DFT results

According to WC, SnPbSi8Ge8C2 [P1] (remark: doubtful: it includes the strain energy of another functional's geometry) has an energy of mixing from SnSi4Ge4C and PbSi4Ge4C in the Cm structure of 0.727 meV/atom. At the WC level, Sr2CaIn2As4 [C2/m] (remark: doubtful: it includes the strain energy of another functional's geometry) shows a formation energy of -0.89 eV per atom. At the DFT-HSE06 level, monoclinic Ga<sub>2</sub>PSb(0 1 0) surface [#8] (4.1 Å film) shows an ionization potential of 5.55 eV. At the r2SCAN+D3(BJ) level, monoclinic SnW<sub>2</sub>TaS<sub>8</sub> [#8] shows a mean spacing of the layers of 6.112 Å. According to DFT-r2SCAN, a (110) film of TaCuZn2 (about 8 Å thick, with Ni for the outermost Cu) has a work function of 4.38 eV. According to MACE-MPA-0 (machine-learned potential), the (11-20) surface of Ba2AuP [R-3m] (9.3 Å film) has a surface energy of 0.53 J/m². At the DFT-PBEsol level, orthorhombic CuGaO<sub>2</sub> [#63] shows a volume of 10.9 Å³ per atom. Measurements on CuGaO2 (R-3m) find a volume of 11.32 Å³/atom (diffraction). According to DFT-PBEsol, wolframite-type iron vanadate(0 0 1) surface [#13] (9.5 Å film) (remark: not the ground state) has an electron affinity of 6.00 eV. According to optB86b-vdW, trigonal CdPb<sub>2</sub>STe<sub>2</sub>(11-20) surface [#164] (13.0 Å film) (remark: doubtful: the cells may differ in a second way, such as a distortion that only some of them made, so their differences needn't come from the stated change) has an electron affinity of 4.10 eV. At the DFT-r2SCAN level, an Ag<sub>Mg</sub> center in triclinic Al<sub>2</sub>MgBa<sub>2</sub>As<sub>4</sub> [#2] (1 in 4) (remark: doubtful) shows a substitution energy of 1.84 eV. According to DFT-HSE06, the (010) surface of BaMgF4 [Cmcm] (7.2 Å film) has a calculated band gap of 8.60 eV. As measured, bulk BaMgF4 (Cmc21) has an optical gap of 9.5 eV (absorption onset from transmission and excitation spectra). According to DFT (LDA), the (110) surface of Zr4CrZn3 [P4/mmm] (6.9 Å film) (remark: doubtful: it includes the strain energy of another functional's geometry) has a surface energy of 2.17 J/m². At the DFT-PBEsol level, monoclinic ZnBa<sub>2</sub>AsSb(1 0 0) surface [#11] (14.9 Å film) shows an electron affinity of 2.74 eV. At the DFT-r2SCAN level, a V<sub>Zn</sub><sup>0</sup> center (site 1 of 2) in monoclinic Zn<sub>2</sub>HgMg<sub>2</sub>Se<sub>5</sub> [#8] (30-atom cell) (remark: doubtful: the moment doesn't fit the electron count, so bands are partly filled on this k-mesh) shows a net spin moment of the cell of 1.556 μB and a largest spin moment on one atom of 0.251 μB. At the DFT (LDA) level, trigonal Al<sub>2</sub>Ga<sub>2</sub>YLa(11-20) surface [#164] (8.6 Å film) shows a calculated band gap of 0.00 eV. According to DFT-PBEsol, monoclinic Cd<sub>3</sub>Pb<sub>4</sub>TeS<sub>2</sub>Se<sub>4</sub> [#8] has a formation energy of -0.46 eV per atom. At the DFT-r2SCAN level, hexagonal PbAgDy(10-10) surface [#186] (4.1 Å film) shows a surface energy of 0.94 J/m². At the PBEsol+DMFT level, the (110) surface of MnRh2Al [Fm-3m] (6.3 Å film) shows a largest lasting moment of a d shell in the paramagnet of 4.058 μB and a largest instantaneous moment of a d shell of 4.144 μB. According to DFT-PBEsol, orthorhombic NbSrO<sub>3</sub>(0 0 1) surface (5.7 Å film) has a surface energy of 1.28 J/m². At the DFT-HSE06 level, a V<sub>Ni</sub><sup>0</sup> center (next to 8 Al, 2 Ni and 2 Pt) in triclinic Al<sub>5</sub>Ni<sub>3</sub>PtTi [#1] (30-atom cell, from the pure elements) (remark: doubtful: it includes the strain energy of another functional's geometry) shows a formation energy of 1.27 eV. According to optB88-vdW, TiPd2In [Fm-3m] has a density of states within about 0.2 eV of the Fermi level of 0.870 states/eV per atom and a mean Fermi velocity of 2.984 10⁵ m/s. At the DFT-HSE06 level, a Cr<sub>Mn</sub> center in monoclinic MnLaF<sub>5</sub> [#15] (1 in 4) (remark: not the ground state) shows a calculated widest gap near the Fermi level of 3.685 eV, a calculated gap between filled and empty levels of 3.685 eV, a net spin moment of the cell of 19 μB and a largest spin moment on one atom of 4.411 μB. According to DFT-r2SCAN, orthorhombic Pt<sub>3</sub>PdGe<sub>2</sub>(1 1 0) surface [#26] (9.9 Å film) has a work function of 4.86 eV. According to HSEsol+SOC, tetragonal CuHfSc<sub>2</sub>(1 1 0) surface [#123] (8.9 Å film) has a work function of 3.20 eV.